First-principles data

Within GFN1-xTB (tight binding), Ga2AlAs3 [P3m1] (-1.6% biaxial strain in the (10-10) plane) is found to have a lowest optical phonon at the zone centre (negative if imaginary) of 40.42 cm⁻¹.

Within revPBE, KNbCl6 [I-4m2] (remark: doubtful: it includes the strain energy of another functional's geometry) is found to have a formation energy of -1.43 eV per atom.

K2Hg3Ge2Te8 [C2] was studied in PBE, where its density equals 5.255 g/cm³, its mean distance to the nearest neighbour equals 2.777 Å, its lattice constant a equals 11.05 Å, its lattice constant b equals 9.709 Å, its lattice constant c equals 10.87 Å and its β of the conventional cell equals 91.08 °.

CuPt-ordered GaInSb2 (+1.5% (0001) biaxial strain) was studied in WC, where its volume equals 32.9 Å³ per atom.

Al5NP4 [Imm2] (+1.6% uniaxial strain along [010], other dimensions held) was studied in PBE, where its electron effective mass equals 0.46 electron masses.

Within PET-OMat-S (machine-learned potential), CdZn2SeTe2 [Cm] (-2.4% biaxial strain in the (010) plane) is found to have an energy relative to the unstrained cell of 8.903 meV/atom and a mean in-plane stress, positive in tension of -2.039 GPa.

Within SCAN, Nb2LiKO6 [R3m] (+0.8% (0001) biaxial strain) is found to have an energy relative to the unstrained cell of 0.864 meV/atom and a mean in-plane stress, positive in tension of 1.268 GPa.

Within GW (G0W0 from PBE), sapphire (Al2O3) (-2.4% (0001) biaxial strain) is found to have a computed smallest direct gap of 9.062 eV. Experimentally, unstrained Al2O3 (R-3c) has a band gap of 8.8 eV.